First-principles data

Task: estimate the r2SCAN result for HfNbNi₂ (space group Pm).
Answer: formation energy ΔE_cp relative to the most competing phases 59 meV atom⁻¹ and electronic DOS g(E_F) 0.77 per eV per atom

Task: estimate the HSE06 result for CrTeI (space group P4₁2₁2).
Answer: theoretical band-gap energy 0.50 eV

Task: estimate the r²SCAN+U result for Cs₇Co₇O₁₆ (space group P4̄3m).
Answer: largest local moment 2.78 Bohr magnetons, saturation magnetisation μ_0M_s 0.15 T and energy of the lowest non-ferromagnetic order relative to the ferromagnetic state -391 meV per magnetic atom

Q: What does PBEsol give for SrLaFeTiBN₃ (space group P4/nmm)?
A: The mass per unit volume is 5.91 g/cm3, the formation energy ΔE_cp relative to the most competing phases is 79 meV atom⁻¹ and the electronic DOS g(E_F) is 0.22 per eV per atom.

Q: What does r2SCAN give for potassium monoferrite (KFeO₂) (space group Pbca)?
A: The cell volume per atom is 15.4 Å³ per atom.
When KFeO2 (Pbca) is measured, the volume is 15.55 Å³/atom (diffraction).

Task: estimate the HSE06 result for Sc₂GeSe₄ (space group Fd3̄m).
Answer: theoretical band-gap energy 1.26 eV

Task: estimate the r2SCAN result for BiPt6O8 (space group Pm-3).
Answer: enthalpy of formation -0.61 eV/atom

Task: estimate the r²SCAN+rVV10 result for the (201) facet of NaTlBr₄ (space group P2₁2₁2₁) (remark: perhaps lowered by a distortion).
Answer: specific surface energy 0.19 J m-2

Q: What does a learned potential, on a structure that the potential relaxed and DFT didn't give for Sr3LaSc3O9 (space group P321)?
A: The volume after relaxation with a machine-learning interatomic potential instead of DFT is 14.28 Å³ per atom, the formation energy from a machine-learning potential on its own relaxed structure without DFT relaxation is -3.550 eV/atom and the ΔE_MLIP vs. competing phases (MLIP-relaxed, not DFT-relaxed) is 95 meV atom⁻¹.

Q: What does r2SCAN give for Ca₃Ag₄Si₃ (space group C2/m)?
A: The enthalpy of formation is -0.39 eV/atom.

Task: estimate the r2SCAN result for the (110) surface of Fe6GaAl5 (space group Cmmm).
Answer: work function Φ 4.19 eV

Task: estimate the r2SCAN result for Tc₂Ag₂Zn (space group P3̄m1) (spin-unpolarized).
Answer: mass per unit volume 10.35 g/cm3, E_coh per atom 3.94 eV/atom and electronic DOS g(E_F) 0.452 per eV per atom

Task: estimate the r2SCAN result for Al₂O(P₂O₇) (space group Imm2).
Answer: cell volume per atom 19.4 Å³ per atom
As measured, Al2O(P2O7) (P3121) has a volume of 12.89 Å³/atom (diffraction).

Task: estimate the HSE06 result for K2LiAs3O9 (space group Pn-3).
Answer: theoretical band-gap energy 3.87 eV

Task: estimate the r²SCAN+rVV10 result for CrCl2 (space group I41/a).
Answer: largest local moment 3.41 Bohr magnetons, saturation magnetisation μ_0M_s 0.00 T and energy of the lowest non-ferromagnetic order relative to the ferromagnetic state -14 meV per magnetic atom
Measurements on CrCl2 (distorted rutile, Pnnm) find an ordered moment of 3.86 μB (for Cr).

Q: What does r²SCAN, harmonic give for Ga₃Al₁₀O₁₇ (space group C2/m) (element: Ga)?
A: The lowest zone-center optical phonon frequency from r2SCAN (imaginary modes shown as negative) is 56 cm^-1, the highest q = 0 phonon frequency from the analytic part of the r2SCAN dynamical matrix is 982 cm^-1, the r2SCAN minimum phonon frequency ω_min over cell-doubling modes (< 0 if imaginary) is -35 cm^-1, the frequency of the leading phonon instability in r²SCAN (negative, 0 if no mode is unstable) is -35 cm^-1 and the upper limit of the r2SCAN phonon spectrum is 996 cm^-1.